Simulation summary

## tetragonal ordered GaSb0.5As0.25P0.25 in P-42m
PET-OMat-S (machine-learned potential) results
volume: 26.1 Å³/atom

## monoclinic ordered AgAsS1.5Te0.5Se in Cm
GGA-PBE results
volume: 28.4 Å³/atom

## trigonal FeCoNi in P3m1
PET-OMat-S (machine-learned potential) results
volume: 11.1 Å³/atom

## monoclinic HfSn3S4Se4 in Pm
PBE+D3(BJ) results
volume: 24.0 Å³/atom

## monoclinic Ni2AuAg in C2/m
PET-OMat-S (machine-learned potential) results
volume: 14.4 Å³/atom

## molybdic anhydride-II in P21/m
vdW-DF-cx results
volume: 12.7 Å³/atom
experiment: MoO3 (Pnma): volume = 12.69 Å³/atom (diffraction)

## magnesium metagermanate ilmenite
SevenNet-0 (machine-learned potential) results
volume: 10.1 Å³/atom
experiment: volume = 9.67 Å³/atom (diffraction)

## SrPb2Al3Ge3H3 in R3
GGA-PBEsol results
volume: 18.7 Å³/atom

## CsSrBrCl2 in P4mm
PET-MAD-S 1.6 (machine-learned potential) results
volume: 38.9 Å³/atom

## wurtzite aluminium nitride
GGA-PBEsol results
volume: 10.5 Å³/atom
experiment: volume = 10.43 Å³/atom (diffraction)

## TaAsCl in R3m
DFT-LDA results
volume: 18.9 Å³/atom

## Fe3Ni2 in C2/m
GGA-PBEsol results
volume: 10.9 Å³/atom

## monoclinic InSn2 in P21
GGA-PBE results
volume: 28.3 Å³/atom

## CSi3 in P2/m
GGA-PBE results
volume: 15.2 Å³/atom

## trigonal AgGaO2 (silver gallate) in P3m1
GGA-PBE results
volume: 14.0 Å³/atom
experiment: AgGaO2 (Pna21): volume = 13.59 Å³/atom (293 K, diffraction)

## monoclinic Ga5AlP3N3 in Cm
GGA-PBE results
volume: 15.8 Å³/atom

## orthorhombic Ta2O5 (ditantalum pentoxide) in Cmmm
PET-MAD-S 1.6 (machine-learned potential) results
volume: 13.8 Å³/atom
experiment: Ta2O5 (Pmmm): volume = 12.73 Å³/atom (diffraction)

## InGa2Al2Sb5 in R3m
MACE-MPA-0 (machine-learned potential) results
volume: 31.0 Å³/atom

## cubic Rb (elemental rubidium) in Im-3m
optB88-vdW results
volume: 71.4 Å³/atom
experiment: volume = 88.70 Å³/atom (90 K, diffraction)

## monoclinic Co2SbAsS2 in P21
GGA-PBEsol results
volume: 14.9 Å³/atom

## monoclinic ordered In0.5Ga0.5Se in Pm
PBE+D3(BJ) results
volume: 26.7 Å³/atom

## Zn3CdS4 in P-43m
DFT-LDA results
volume: 19.9 Å³/atom

## cubic Li2AuGa in F-43m
PET-OMat-S (machine-learned potential) results
volume: 15.2 Å³/atom
experiment: volume = 14.81 Å³/atom (diffraction)

## monoclinic ordered Sn0.375Si0.625 in Cm
SCAN results
volume: 25.0 Å³/atom